First-principles data

In the lab, NiSi (Pnma) shows a formation enthalpy of -86.3 kJ/mol. At the r2SCAN level, MnP-type nickel monosilicide (remark: doubtful: it includes the strain energy of another functional's geometry) shows an E_f of -0.47 eV atom⁻¹.
In the lab, NbSi2 (P6222) shows a formation enthalpy of -32.1 kcal/mol (298 K). According to PBEsol, C11b niobium disilicide has an E_f of -0.56 eV atom⁻¹.